Simulation summary

Calculations on ScAl3O6 (space group P-3m1) with GW (G0W0 from PBE) yield a calculated minimum direct band gap of 6.488 eV.

With r2SCAN meta-GGA, we obtain for an atomically thin sheet of La2TeI2 a WF of 3.7 eV.

Calculations on In5As3Sb2 (space group Imm2) with SevenNet-0 (machine-learned potential) (remark: without LO-TO splitting) yield a highest optical phonon frequency at Γ of 193 cm-1.

Calculations on an atomically thin sheet of InGaS2 (strained +2% along both in-plane axes) with DFT (PBE) (remark: doubtful) yield a m_h* (harmonic average over directions) of 2.862 m0.

With HSE06 hybrid DFT, we obtain for CsTiSSe (space group Pmm2) a largest on-site spin moment of 0.799 μB.

Calculations on HfTa2Nb2Ge5 (space group R3m) with r2SCAN meta-GGA yield a density of electronic states g(E) within roughly 0.2 eV on either side of the Fermi level of 0.441 states/eV per atom.

Calculations on Ga5N4As (space group R3m) with DFT-LDA yield an average volume per atom of 13 Å³/atom.

Calculations on RuIr3O8 (space group C2/m) with r2SCAN meta-GGA yield a density of electronic states g(E) within roughly 0.4 eV on either side of the Fermi level of 0.457 states/eV per atom.

Calculations on ScTe (space group P63/mmc) (+1% uniaxial strain along [0001]) with AM05 (remark: doubtful: the average over energy may be far from the value at the Fermi level itself, and can even change the other way) yield a density of electronic states g(E) within roughly 0.2 eV on either side of the Fermi level of 0.578 states/eV per atom.

With HSE06@PBE, we obtain for a sheet of As2Se3 (+0.8% uniaxial strain along a shortest lattice vector) a calculated minimum direct band gap of 2.462 eV.

Calculations on mackinawite (FeS) (space group P4/nmm) with DFT-LDA yield an average volume per atom of 15 Å³/atom. As measured, it has a volume of 17.03 Å³/atom (298 K, diffraction).

With r2SCAN meta-GGA, we obtain for TaMoN2Br2 (space group P-6m2) a density of electronic states g(E) within roughly 0.2 eV on either side of the Fermi level of 0.710 states/eV per atom.

With PET-OMat-S (machine-learned potential), we obtain for ZnPtP2 (space group R3m) an average volume per atom of 20 Å³/atom.

With PET-OMat-S (machine-learned potential), we obtain for Au3Ga (space group Pm-3m) an elastic stiffness coefficient c11 of 109.0 GPa, an elastic stiffness coefficient c12 of 110.2 GPa and an elastic stiffness coefficient c44 of -6.71 GPa.

With DFT (PBE), we obtain for Pb2TiMnO6 (space group P4/mmm) an average volume per atom of 12 Å³/atom.

With DFT (PBEsol), we obtain for MgNb2O6 (space group Pbcn) (+2.25% shear strain between [100] and [010]) an average nearest-neighbor distance of 1.891 Å, a minimum distance from O to its nearest neighbors of 1.805 Å and a distance from O to its farthest first-shell neighbor of 2.327 Å.

With DFT (PBE), we obtain for TaVO5 (space group Cmcm) a calculated minimum direct band gap of 1.017 eV.

With DFT-LDA, we obtain for calcium dichloride (CaCl2) (space group R-3m) (same cell size and shape as CdCl2) a calculated band gap of 4.7 eV. Experimentally, unstrained CaCl2 (Pnnm) has a band gap of 10.5 eV (single crystal, XPS and quantum yield).

Calculations on SnGeSi4N8 (space group Pm) (-3% biaxial strain in the (001) plane) with DFT (PBE) yield an average volume per atom of 11 Å³/atom.

Calculations on TiZrC2 (space group P4/mmm) with r2SCAN meta-GGA yield a K_0 of 238 GPa.

Calculations on In2Ga2P2SbAs (space group Pm) (Pm site ordering, fraction of unlike pairs = 62%) with DFT (PBEsol) yield an average volume per atom of 25 Å³/atom.

Calculations on ZrSnSe4 (space group P2/m) with DFT (PBE) (remark: doubtful: it includes the strain energy of another functional's geometry) yield a formation energy from the elements of -0.8 eV per atom.

Calculations on GeSc2STe3 (space group Imm2) with SevenNet-0 (machine-learned potential) (remark: doubtful: it relaxed to a cell whose proportions differ from the given one's by over 8%) yield a frequency of the lowest Γ-point optical mode (negative values denote imaginary frequencies) of -114.5 cm-1.

With SevenNet-0 (machine-learned potential), we obtain for NiMo (space group P4/mmm) an elastic stiffness coefficient c11 of 359.5 GPa, an elastic stiffness coefficient c12 of 171.0 GPa, an elastic stiffness coefficient c13 of 211.3 GPa, an elastic stiffness coefficient c33 of 316.1 GPa and an elastic stiffness coefficient c44 of 78.82 GPa.

Calculations on Ga2TeSe (space group P-3m1) (+2.4% biaxial strain in the (0001) plane) with PET-OMAD-S+D3(BJ) (machine-learned potential) yield an E_strained − E_unstrained of 8.897 meV/atom and an average in-plane normal stress (+ tensile, − compressive) of 2.205 GPa.

Calculations on FeCo2Pd4 (space group R-3m) with PET-OMat-S (machine-learned potential) yield an average volume per atom of 14 Å³/atom.

Calculations on InGaAlSb3 (space group Imm2) (+2% biaxial strain in the (100) plane) with DFT (PBEsol) yield a frequency of the lowest Γ-point optical mode (negative values denote imaginary frequencies) of 43.75 cm-1.

With DFT (PBEsol), we obtain for NbW (space group Pm-3m) a K_0 of 249 GPa.

With PBE+U, we obtain for SrNiCr3O8 (space group R-3m) a unit-cell parameter a of 5.882 Å and a c-axis length of 18.09 Å.

Calculations on InGaAl3Sb5 (space group Imm2) with DFT (PBEsol) yield an average volume per atom of 30 Å³/atom.

Calculations on CoNi2Cu (space group C2/m) (-2% biaxial strain parallel to (001)) with EAM (force field) yield an average volume per atom of 11 Å³/atom.

Calculations on TiZrO4 (space group R-3m) with DFT (PBEsol) yield a m_h* (harmonic average over directions) of 0.641 m0.